Within PET-OMAD-S (machine-learned potential), trigonal Hg₃STe₂ [P3m1] (uniaxially strained by +0.75% along [0001]) (remark: without LO-TO splitting) is found to have a highest-frequency Γ mode without LO–TO splitting of 237 cm^-1.

Ge2VSbTe5 [P3m1] was studied in r2SCAN, where its magnetic moment equals 0.2 μB per atom.

Within rVV10, B2 MgSc [Pm-3m] (-2% uniaxial strain along [110]) is found to have a DOS within ~0.2 eV of EF of 1.262 states/eV per atom and a mean Fermi velocity ⟨vF⟩ of 2.930 10⁵ m/s.

Within PBEsol, hcp Ta [P63/mmc] is found to have a ρ of 16.59 g/cm3, an avg. NN distance rNN of 2.867 Å, an a of 2.867 Å, a c-axis lattice parameter of 5.090 Å and a mean distance d_avg of the 12 nearest atoms from the Ta site of 2.951 Å. Experimentally, Ta (Im-3m) has a density of 16.6 g/cm³ (bulk).

cubic Ba2BiTaO6 [Fm-3m] (+2% uniaxial strain along [001]) was studied in PBE, where its mean atomic volume equals 17 Å³ per atom.

Within SevenNet-l3i5 (machine-learned potential), monoclinic CaCdZn₄O₆ [Cm] is found to have a Hill shear modulus of 26.83 GPa, a VRH Young's modulus of 74.31 GPa, an isotropic Poisson ratio (VRH) of 0.385, an aggregate compressional wave velocity VP of 5.334 km/s, a transverse acoustic velocity vT in polycrystalline form of 2.307 km/s and a θD from elastic constants of 321.9 K.

orthorhombic Al₄PAs₃ [Pmm2] was studied in GFN1-xTB (tight binding), where its bulk modulus equals 69 GPa.

Within PBE+D3(BJ), GeSe2 [P-3m1] (on the lattice of TiSe2) is found to have a DOS within ~0.2 eV of EF of 0.316 states/eV per atom, a Drude ħω_p (rms average over x, y and z) of 3.139 eV, a basal-plane Drude plasma energy ħω_p of 3.471 eV, a Drude plasma frequency for light polarized along c of 2.340 eV, a product of resistivity and electron mean free path, averaged over directions of 26.18 10⁻¹⁶ Ω m² and a ρλ figure of merit for basal-plane transport of 21.55 10⁻¹⁶ Ω m².

Within PET-OMat-S (machine-learned potential), tetragonal Y₂Pd₂Pb [P4/mbm] is found to have a mean atomic volume of 23 Å³ per atom. Experiment gives it a volume of 21.95 Å³/atom (diffraction).

Within LDA, rhombohedral Bi₃SbS₃Te₃ [R3m] is found to have an enthalpy of formation of -0.3 eV/atom.

orthorhombic W₃MoTe₈ [Pmm2] was studied in MACE-MPA-0+D3(BJ) (machine-learned potential), where its lowest q = 0 optical phonon frequency ν_opt (minus sign if imaginary) equals 19.33 cm^-1.

monoclinic WVSn₂S₈ [C2/m] was studied in PBEsol, where its enthalpy of formation equals -0.5 eV/atom.

rock-salt HfN [Fm-3m] (-1.5% biaxial strain in the (001) plane) was studied in MACE-MPA-0 (machine-learned potential), where its mean atomic volume equals 11 Å³ per atom. Measurements on unstrained HfN (Fm-3m) find a volume of 11.53 Å³/atom (diffraction).

Within PBE, rhombohedral AlZnInO₄ [R3m] (remark: doubtful) is found to have an orientationally averaged effective hole mass (harmonic average) of 3.011 m_e.

tetragonal Ba₃ZrTi₂O₉ [P4mm] (uniaxially strained by +0.5% along [001]) was studied in rigid-ion Morse (force field) (remark: doubtful), where its strain energy Es equals 0.217 meV per atom and its applied uniaxial stress (σ > 0 for tension) equals 1.034 GPa.

Within PET-OMAD-S (machine-learned potential), monoclinic Al₃In₂N₃Sb₂ [Cm] is found to have a Hill shear modulus of 34.14 GPa, a VRH Young's modulus of 90.98 GPa, an isotropic Poisson ratio (VRH) of 0.332, an aggregate compressional wave velocity VP of 5.021 km/s, a transverse acoustic velocity vT in polycrystalline form of 2.517 km/s and a θD from elastic constants of 318.6 K.

orthorhombic Sr₂ZrTiO₆ [Pmm2] was studied in LDA, where its calculated bandgap energy equals 2.5 eV.

hexagonal Li₂Fe₃TeO₈ [P6₃mc] (+4.5% biaxial strain parallel to (0001)) was studied in MACE-MPA-0 (machine-learned potential), where its mean atomic volume equals 12 Å³ per atom.

cubic CuMn₄FeS₈ [F4̄3m] was studied in MACE-MPA-0 (machine-learned potential), where its Hill shear modulus equals 40.39 GPa, its VRH Young's modulus equals 100.7 GPa, its elastic constant C11 equals 116.6 GPa, its elastic constant C12 equals 41.19 GPa, its elastic constant C44 equals 42.30 GPa and its isotropic Poisson ratio (VRH) equals 0.247.

SnGeO4 [Cmmm] (+1% biaxial strain in the (001) plane) was studied in HSE06@PBE, where its calculated direct gap Eg,dir equals 2.248 eV.

Pb4HgS4Se [Cm] was studied in PBEsol, where its mean distance d_avg of the 6 nearest atoms from the Hg site equals 2.955 Å.

trigonal In₂AlAsSb₂ [P3m1] (+3% (0001) biaxial strain, out-of-plane dimension fixed) was studied in PBEsol, where its strain energy Es equals 19.22 meV per atom and its average of the two in-plane principal stresses (tension taken as positive) equals 3.132 GPa.

Within PBEsol, orthorhombic PdNiGe₂ [Pmn2₁] (+2% [001] uniaxial strain, lateral dimensions fixed) is found to have a DOS within ~0.2 eV of EF of 0.329 states/eV per atom, a strain energy Es of 3.229 meV per atom and an applied uniaxial stress (σ > 0 for tension) of 3.630 GPa.

Within vdW-DF-cx, rhombohedral Ta₂WCo₉ [R3m] (uniaxially strained by +1.5% along [0001]) is found to have a DOS within ~0.4 eV of EF of 1.010 states/eV per atom, a strain energy Es of 3.740 meV per atom and an applied uniaxial stress (σ > 0 for tension) of 6.838 GPa.

Within PBE+D3(BJ), W3VS8 [P-6m2] (-1.5% biaxial strain in the (0001) plane) is found to have a mean atomic volume of 17 Å³ per atom.

rhombohedral In₃GaP₄ [R3m] was studied in PBEsol, where its a equals 4.080 Å, its c-axis lattice parameter equals 40.07 Å, its ρ equals 4.641 g/cm3 and its avg. NN distance rNN equals 2.471 Å.

ScLuY2O6 [I-42m] was studied in PBE, where its calculated direct gap Eg,dir equals 1.725 eV.

orthorhombic Ge₃Si₅ [Amm2] was studied in SevenNet-l3i5 (machine-learned potential), where its lowest q = 0 optical phonon frequency ν_opt (minus sign if imaginary) equals 92.09 cm^-1.

Tl2In2Cr2O7 [P-3m1] was studied in PBE+U, where its enthalpy of formation equals -1.5 eV/atom.

tetragonal ZrTaSi₂ [P4/mmm] was studied in r2SCAN+rVV10, where its DOS within ~0.2 eV of EF equals 0.483 states/eV per atom and its mean Fermi velocity ⟨vF⟩ equals 5.008 10⁵ m/s.

trigonal Mn₂Cu₇P₃ [P3̄c1] was studied in PBE, where its a equals 6.928 Å and its c-axis lattice parameter equals 7.316 Å.

Al2S3 [R-3] was studied in r2SCAN, where its lowest q = 0 optical phonon frequency ν_opt (minus sign if imaginary) equals 171.2 cm^-1.